Calculated properties

When BaCaAs2 (space group P-6m2) (+2% uniaxial strain along [1-100], other dimensions held) is calculated with HSE06 hybrid DFT, the theoretical Eg (direct) is 1.130 eV, the E(ε) − E(0) is 2.931 meV atom⁻¹ and the σ (uniaxial, tension positive) is 1.476 GPa. We ran DSH on Li2SiS3 (space group Cmc21) (at 8 GPa) and found that its theoretical Eg (direct) is 5.221 eV. When AuTlSe2 (space group C2) is calculated with WC (remark: doubtful: the gap is so narrow that the bands may be crossed or inverted), the theoretical Eg (direct) is 0.393 eV. When Au2HgSiS3Te (space group Cm) is calculated with HSE06 hybrid DFT, the theoretical Eg (direct) is 1.154 eV. When In4AlP4As (space group Imm2) (-1.5% biaxial strain in the (010) plane) is calculated with DFT-LDA, the theoretical Eg (direct) is 0.590 eV. When SrCaO2 (space group R-3m) is calculated with mTASK, the theoretical Eg (direct) is 5.712 eV. We ran HSE06 hybrid DFT on SnBr2 (space group C2/m) (at 8 GPa) and found that its theoretical Eg (direct) is 2.020 eV. When SnBr2 (Pnma) at ambient pressure is measured, the band gap is 3.4 eV. We ran HSE06+D3 on CuC2N3 (space group Cmcm) (+2% biaxial strain in the (010) plane) and found that its theoretical Eg (direct) is 4.091 eV, its E(ε) − E(0) is 0.888 meV atom⁻¹ and its direction-averaged in-plane stress σip (positive for tension) is 0.786 GPa. We ran PBEsol+D3 on Cu2SiO3 (space group Cmc21) (+1.6% biaxial strain in the (100) plane) and found that its theoretical Eg (direct) is 1.067 eV. We ran r2SCAN meta-GGA on Pb4CdSTe4 (space group R-3m) (-0.8% biaxial strain in the (0001) plane) and found that its theoretical Eg (direct) is 1.028 eV. We ran DFT-LDA on BiGaO3 (space group Pcca) (-2.4% uniaxial strain along [001]) and found that its theoretical Eg (direct) is 1.983 eV. We ran HSEsol on cubic aluminium nitride (space group F-43m) (-3% uniaxial strain along [110]) and found that its theoretical Eg (direct) is 5.613 eV, its E(ε) − E(0) is 10.44 meV atom⁻¹ and its σ (uniaxial, tension positive) is -11.09 GPa. In experiments on AlN (F-43m), the smallest direct gap is 5.93 eV (film, spectroscopic ellipsometry). When MgPb2SnTe4 (space group C2/m) is calculated with HISS+SOC, the theoretical Eg (direct) is 0.549 eV. When KBe2BO3F2 (space group R32) (-1.5% biaxial strain in the (10-10) plane) is calculated with r2SCAN+D3(BJ), the theoretical Eg (direct) is 7.042 eV. As measured, unstrained KBe2BO3F2 (R32) has an optical gap of 8.45 eV (UV absorption edge). We ran ωB97X on CaAl2Te4 (space group P4/nbm) (-0.5% biaxial strain in the (001) plane) and found that its theoretical Eg (direct) is 6.253 eV. When LiAgS (space group Cmme) is calculated with HSE06 hybrid DFT, the theoretical Eg (direct) is 3.384 eV. We ran MVS on CaMgK2I6 (space group Pm) and found that its theoretical Eg (direct) is 4.016 eV. We ran revPBE0 on rutile germanium oxide (space group P42/mnm) (-0.8% uniaxial strain along [001]) and found that its theoretical Eg (direct) is 4.572 eV. In the lab, unstrained GeO2 (rutile, P42/mnm) shows a band gap of 4.6 eV. When MgPb3SnTe5 (space group R3m) is calculated with HSE06 hybrid DFT, the theoretical Eg (direct) is 0.949 eV and the hole effective mass mh* harmonically averaged over directions is 0.127 m_e. We ran HSE06 hybrid DFT on Ca4H6BrCl (space group C2/m) (+0.75% biaxial strain in the (010) plane) and found that its theoretical Eg (direct) is 2.794 eV. We ran TASK on YGaOSe2 (space group P4/nmm) (on the lattice of YInOSe2) and found that its theoretical Eg (direct) is 1.541 eV. We ran DD-RSH-CAM on CdZnSe2 (space group R3m) and found that its theoretical Eg (direct) is 1.946 eV. Experimentally, CdZnSe2 (alloy, F-43m) has a band gap of 2.1 eV (experimental value quoted from Adachi's 2009 compilation). We ran HSE06 hybrid DFT on Sr2SbSnAs (space group P21/m) and found that its theoretical Eg (direct) is 1.049 eV. When Cs2ThCl4IBr (space group Cm) is calculated with r2SCAN meta-GGA, the theoretical Eg (direct) is 4.312 eV. When HfTiN2S (space group I4mm) is calculated with HSE06 hybrid DFT, the theoretical Eg (direct) is 1.722 eV. We ran DFT-LDA on GaAl3BP5 (space group R3m) (+2% biaxial strain in the (0001) plane) and found that its theoretical Eg (direct) is 0.801 eV. We ran HSE06 hybrid DFT on Al2PSb (space group R3m) (at 1 GPa) and found that its theoretical Eg (direct) is 1.115 eV. We ran HSE06 hybrid DFT on Ba3SrNb2O9 (space group P-3m1) (-2.4% biaxial strain in the (0001) plane) and found that its theoretical Eg (direct) is 4.575 eV. We ran HSE06 hybrid DFT on MgYGaO4 (space group Imma) (on the lattice of MgScGaO4) and found that its theoretical Eg (direct) is 4.944 eV. When Ag2CaSiSSe3 (space group Cm) is calculated with HSE06 hybrid DFT, the theoretical Eg (direct) is 2.537 eV. When Mg3CdZn4Te8 (space group P3m1) is calculated with optB86b-vdW, the theoretical Eg (direct) is 0.935 eV. We ran HSE12s on Pb3MoO6 (space group R-3) and found that its theoretical Eg (direct) is 2.198 eV, its hole effective mass mh* harmonically averaged over directions is 0.519 m_e, its Hill shear modulus is 11.66 GPa, its E_Hill is 33.14 GPa, its elastic stiffness coefficient c11 is 85.63 GPa and its elastic stiffness coefficient c12 is 60.81 GPa.